With DFT-HSE06, we obtain for ScGeSbTe4 (P21/m) a computed band gap of 0.77 eV.

With DFT-HSE06, we obtain for Sr3PbSeS3 (P4/nmm) a computed band gap of 1.52 eV.

Calculations on TiTaVO6 (Pc) with r2SCAN+U yield a computed band gap of 1.17 eV.

With DFT-r2SCAN, we obtain for TaW3O9F3 (R3m) (no spin) a computed band gap of 0.00 eV.

Calculations on PbGeTe2 (R3m) with DFT-HSE06 yield a computed band gap of 1.11 eV.

With DFT-HSE06, we obtain for Hf3ZrO8 (I-42m) a computed band gap of 6.15 eV.

With DFT-HSE06, we obtain for MgAl2Ti3O10 (Amm2) a computed band gap of 4.50 eV.

With DFT-HSE06, we obtain for Be6SiO8 (P-42m) a computed band gap of 8.52 eV.

With DFT-HSE06, we obtain for InTaCl3 (R-3) a computed band gap of 1.03 eV.

With DFT-HSE06, we obtain for SrSbO3 (R-3) a computed band gap of 2.10 eV.

Calculations on Rb4Hg3Zn3Ge2Se12 (C2/c) with DFT-r2SCAN yield a computed band gap of 1.31 eV.

Calculations on CsSH (I4/m) with DFT-r2SCAN yield a computed band gap of 3.89 eV.

Calculations on BaRu2O8 (C2/m) with DFT-r2SCAN yield a computed band gap of 0.00 eV.

Calculations on RbK2Bi2InS6 (P-3m1) with DFT-HSE06 yield a computed band gap of 2.25 eV.

With HSEsol, we obtain for BiScO3 (R3c) a computed band gap of 4.30 eV.

With DD-r2SCANH with spin-orbit coupling, we obtain for Ag3Sn5P6 (I-43m) a computed band gap of 1.00 eV.

Calculations on CrVO2(OH)2 (C2/m) with DFT-HSE06 yield a computed band gap of 2.89 eV.

Calculations on CaHgO2 (C2/m) with DFT-HSE06 yield a computed band gap of 4.03 eV.

With DFT-HSE06, we obtain for zinc-blende InAs (F-43m) a computed band gap of 0.25 eV. As measured, it has a band gap of 0.36 eV (sphalerite, at Γ).

Calculations on Gd3Y5O12 (P1) with DFT-HSE06 yield a computed band gap of 5.40 eV.

With DFT-r2SCAN, we obtain for Y2SnS4 (R-3m) a computed band gap of 1.72 eV.

Calculations on TlCu2TaTe4 (Ama2) with DFT-HSE06 yield a computed band gap of 1.42 eV.

Calculations on Au2SiTe3 (Cmc21) with DFT-HSE06 yield a computed band gap of 0.23 eV.

Calculations on Sc5InSn3Se12 (P3m1) with r2SCAN+rVV10 yield a computed band gap of 0.44 eV.

Calculations on ordered Mg0.25Cd0.75SiAs2 (P1) with HSEsol yield a computed band gap of 1.82 eV.

With DFT-HSE06, we obtain for Pd2S3 (Pmmn) a computed band gap of 1.07 eV.

Calculations on C49 TiSi2 (Cmcm) with DFT-r2SCAN yield a computed band gap of 0.00 eV. Measurements on it find a band gap of 0 eV (C49, metallic, no gap).

With an optimally tuned hybrid, we obtain for V2O5 (P4) a computed band gap of 2.74 eV. Experimentally, V2O5 (layered bulk V2O5, Pmmn) has an optical gap of 2.35 eV (optical measurement from earlier literature).

Calculations on PdAlGe (Amm2) with DFT-r2SCAN yield a computed band gap of 0.00 eV.

With DD-r2SCANH with spin-orbit coupling, we obtain for Mg2ZnAs2 (Fdd2) a computed band gap of 0.76 eV.

Calculations on GeSe (C2/m) with DFT-HSE06 yield a computed band gap of 0.88 eV. In the lab, GeSe (orthorhombic, Pnma) shows a band gap of 1.16 eV.

With r2SCAN+rVV10, we obtain for Na2SnBi3 (Pmn21) a computed band gap of 0.00 eV.